Calculated properties

Mn5Ta4O15 (P3c1, trigonal) by DFT-HSE06 => theoretical least direct gap 3.86 eV, density 7.52 g/cm³, energy above competing phases 20 meV/atom
CoMnSnF6 (R3, rhombohedral) by DFT-HSE06 => theoretical least direct gap 4.91 eV, density 4.10 g/cm³, energy above competing phases 63 meV/atom
Gd2HfO5 (Cmcm, orthorhombic) by DFT-HSE06 => theoretical least direct gap 5.59 eV, theoretical band gap with spin-orbit coupling 5.41 eV
CrMoO6 (P-1, triclinic) by DFT-HSE06 => theoretical least direct gap 3.43 eV, theoretical band gap with spin-orbit coupling 3.14 eV
Sr3CdO4 (I-43m, cubic) by DFT-HSE06 => theoretical least direct gap 3.87 eV
Ba3PtO4 (C2/m, monoclinic) by HSEsol => theoretical least direct gap 1.45 eV, theoretical band gap with spin-orbit coupling 1.31 eV, density 7.78 g/cm³, energy above competing phases -3 meV/atom
Ba7SrBi4Rh3IrO20 (P1, triclinic) by DFT-HSE06 => theoretical least direct gap 1.23 eV, theoretical band gap with spin-orbit coupling 0.81 eV
Sr8B7O2N11S4 (C2) by DFT-HSE06 => theoretical least direct gap 1.90 eV
MgAs2O6 (P42/mnm, tetragonal) by r²SCAN+rVV10 => theoretical least direct gap 1.55 eV
WSiO5 (P4/n, tetragonal) by DFT-HSE06 => theoretical least direct gap 4.84 eV
Zn2GeO4 (R-3) by DFT-HSE06 => theoretical least direct gap 4.07 eV; vs experiment: band gap = 4.4 eV (powder, diffuse reflectance)
TiGe2O6 (P42/mnm, tetragonal) by DFT-HSE06 => theoretical least direct gap 3.31 eV, theoretical band gap with spin-orbit coupling 3.31 eV, density 5.54 g/cm³, energy above competing phases 39 meV/atom
Y2Sn(CN2)4 (P21/m, monoclinic) by DFT-HSE06 => theoretical least direct gap 2.75 eV
Zr4GeTa2O14 (C2/c, monoclinic) by DFT-HSE06 => theoretical least direct gap 3.54 eV
Sr3BSbN2 (P212121, orthorhombic) by DFT-HSE06 => theoretical least direct gap 1.23 eV, theoretical band gap with spin-orbit coupling 1.21 eV
Sb2As2OSe2S3 (P21, monoclinic) by r²SCAN+D4 => theoretical least direct gap 2.25 eV
Al14Sb17 (R3m, rhombohedral) by DFT-HSE06 => theoretical least direct gap 0.94 eV, theoretical band gap with spin-orbit coupling 0.79 eV
CdBe2Se3 (Fdd2) by DFT-HSE06 => theoretical least direct gap 3.34 eV, theoretical band gap with spin-orbit coupling 3.23 eV
BaPbMgTeO6 (F-43m) by DFT-r2SCAN => theoretical least direct gap 3.18 eV
KNaGe2O5 (P21/c, monoclinic) by r²SCANh => theoretical least direct gap 4.75 eV, theoretical band gap with spin-orbit coupling 4.74 eV, density 3.40 g/cm³
Gd4CuHf2O12 (P-1, triclinic) by DFT-HSE06 => theoretical least direct gap 2.59 eV
SrBeI4 (P21/c, monoclinic) by DFT-HSE06 => theoretical least direct gap 4.69 eV, theoretical band gap with spin-orbit coupling 4.27 eV
NaAc3CdO6 (R3m, rhombohedral) by DFT-HSE06 => theoretical least direct gap 2.96 eV
NbIrZn2 (F-43m) by DFT-r2SCAN => theoretical least direct gap 1.20 eV